We ran hybrid DFT (HSE06) on Ni₂Pt₃Ti₅Ge₅ (C2) (at a pressure of 15 GPa) and found that its lattice parameter along the a axis is 12.64 angstrom, its b is 5.656 angstrom, its cell parameter along the c axis is 8.929 angstrom, its crystal density is 9.542 g/cm³, its ⟨dNN⟩ is 2.408 angstrom and its shortest Ni–X distance (X in the first shell) is 2.381 angstrom. When Ca₂TeF₂ (P-3m1) is calculated with DFT (r2SCAN), the ε(0) is 11.2. We ran DFT (r2SCAN) on chalcopyrite cadmium germanium arsenide (biaxial ε∥ = -0.75%, (110) plane) and found that its ΔE vs. the undeformed cell is 1.080 meV per atom and its avg. in-plane stress (+ = tension) is -0.875 GPa. We ran DFT (LDA) on Ni₂Pt₃Fe₂ (Cm) (remark: doubtful: it includes the strain energy of another functional's geometry) and found that its formation enthalpy is -0.04 eV/atom. We ran r2SCAN50 on PdNiK₄Te₄ (C2/m) and found that its calculated band gap is 2.91 eV. We ran DFT (PBEsol) on Ni3As2O8 (P-1) and found that its calculated band gap is 0.24 eV. We ran HISS on Zn₂Cr₄CAs (P-3m1) (remark: doubtful) and found that its V/N is 15.5 Å³ per atom. We ran hybrid DFT (HSE06) on GaZnMn₂ (I4/mmm) and found that its total magnetic moment per atom is 0.00 Bohr magnetons per atom. When S (P3221) (+4.5% biaxial strain in the (11-20) plane) is calculated with HSE06+D3, the V/N is 28.6 Å³ per atom. As measured, unstrained S (Fddd) has a volume of 25.32 Å³/atom (diffraction). We ran hybrid DFT (HSE06) on TiTlSe₂ (C2/c) and found that its total magnetic moment per atom is 0.25 Bohr magnetons per atom. When FeTiAs (P-62m) is calculated with rSCAN (remark: doubtful: it relaxed to a cell whose proportions differ from the given one's by over 8%), the mean density of states in a window of roughly ±0.2 eV centred on EF is 0.734 states/eV per atom, the spin polarisation of the electronic states near the Fermi level is -20.10 % and the largest on-site spin moment is 2.805 μB. We ran DFT (LDA) on MgScCuZn (P-43m) (remark: doubtful: it includes the strain energy of another functional's geometry) and found that its formation enthalpy is -0.20 eV/atom. When VSi (P2₁3) is calculated with hybrid DFT (HSE06), the Poisson's ratio (Voigt–Reuss–Hill average) is 0.352, the polycrystalline longitudinal sound velocity is 7.539 km/s, the polycrystalline transverse sound velocity is 3.599 km/s and the Debye temperature from elastic constants is 514.2 K. When CaTiH6 (R-3m) is calculated with M06-SX, the calculated band gap is 1.62 eV. When Mo₇W₅ (P2/m) (biaxial ε∥ = -1%, (001) plane) is calculated with DFT (r2SCAN), the V/N is 15.6 Å³ per atom. We ran DFT (r2SCAN) on Ba2MgS2Br2 (I4/mmm) (+3.6% biaxial strain in the (001) plane) and found that its ΔE vs. the undeformed cell is 18.53 meV per atom and its avg. in-plane stress (+ = tension) is 2.683 GPa.